Simulation summary

In$_{3}$Pd$_{2}$Y$_{3}$ (P$\bar{6}$2m, no. 189), -1.6% biaxial strain in the (0001) plane | r2SCAN+D3(BJ) | volume: 22.6 Å³ per atom
Ga$_{3}$Ni$_{2}$Co$_{2}$Hf (P$\bar{4}$m2, no. 115) | MACE-MPA-0 (machine-learned potential) | lowest optical phonon at the zone centre (negative if imaginary): 100.2 cm⁻¹
AgInGeS4 (I-4) | r²SCAN (remark: doubtful) | hole mass (harmonic mean over directions): 1.022 m_e
CsIBr6 (P-1), started as P1 | SevenNet-0+D3(BJ) (machine-learned potential) | energy relative to the P-1 structure: 0.00 meV/atom
BaRu2GeP (I4mm) | r²SCAN | bulk modulus: 78 GPa
BiMnLi (P4/nmm, no. 129) | WC (remark: not the ground state) | magnetic moment: 1.44 μB per atom
γ-PbGe$_{4}$O$_{9}$, +1.2% uniaxial strain along [100] | LAK (remark: doubtful) | electron effective mass: 1.93 electron masses
Pt$_{3}$SnTe$_{8}$ (P2/m, no. 10) | r2SCAN-L | density of states within about 0.4 eV of the Fermi level: 0.363 states/eV per atom
IrMnTi (Imma, no. 74) | GGA-PBEsol | density of states within about 0.2 eV of the Fermi level: 1.176 states/eV per atom | largest spin moment on one atom: 1.864 μB
InGaO$_{3}$ (R3m, no. 160) | MACE-MPA-0 (machine-learned potential) (remark: doubtful: it relaxed to a cell whose proportions differ from the given one's by over 8%) | volume: 12.9 Å³ per atom; vs experimental value: InGaO3 (P63/mmc): volume 11.42 Å³/atom (diffraction)
Ti$_{6}$O (P$\bar{3}$1m, no. 162), -2.4% biaxial strain in the (11-20) plane | r²SCAN (remark: doubtful) | energy relative to the unstrained cell: 14.36 meV/atom
Sc$_{2}$SrS$_{3}$O (Cmc2$_{1}$, no. 36) | DD-RSH-CAM | calculated smallest direct gap: 2.484 eV
Zr4ZnC2Bi (P-6m2) | HSE06 (remark: doubtful: it includes the strain energy of another functional's geometry) | formation energy: -0.71 eV per atom
Cu$_{2}$LuYSi$_{2}$ (P$\bar{6}$m2, no. 187) | PET-OMat-S (machine-learned potential) (remark: without LO-TO splitting) | highest zone-center phonon: 334 cm⁻¹
VNbTi$_{2}$Si$_{4}$ (Pmmm, no. 47) | HSE06 | calculated band gap: 0.00 eV
TlGeP (P3m1, no. 156) | PBEsol+D3 | density of states within about 0.2 eV of the Fermi level: 0.042 states/eV per atom
TaCsCl$_{6}$ (R$\bar{3}$, no. 148) | WC | formation energy: -1.86 eV per atom; vs experimental value: TaCsCl6 (phase not stated): formation enthalpy -1.8267 eV/atom (single crystal, 298 K)
Pt$_{7}$Cr (I4/mmm, no. 139) | revTPSS (remark: doubtful) | magnetic moment: 0.33 μB per atom
Sr$_{2}$CdPBi (P2$_{1}$/m, no. 11) | MACE-MPA-0 (machine-learned potential) | volume: 34.0 Å³ per atom
IrBaK$_{2}$O$_{4}$ (I$\bar{4}$m2, no. 119), +1% biaxial strain in the (001) plane | r²SCAN | volume: 17.8 Å³ per atom
C$_{3}$H$_{3}$BrO$_{2}$ (Cmc2$_{1}$, no. 36), at 4 GPa | vdW-DF-C09 | hole mass (harmonic mean over directions): 3.077 m_e
C34H44 (P-1), at 0.5 GPa | HSE06+D3 | longest distance from C to its first shell of neighbours: 1.501 Å | change in volume: -4.003 %
Mg3ZnO4 (Pmmm), +2% biaxial strain in the (100) plane | rigid-ion Morse (force field) | energy relative to the unstrained cell: 7.889 meV/atom | mean in-plane stress, positive in tension: 6.540 GPa
CuNCO (Cm) | LDA+U | electron effective mass: 1.56 electron masses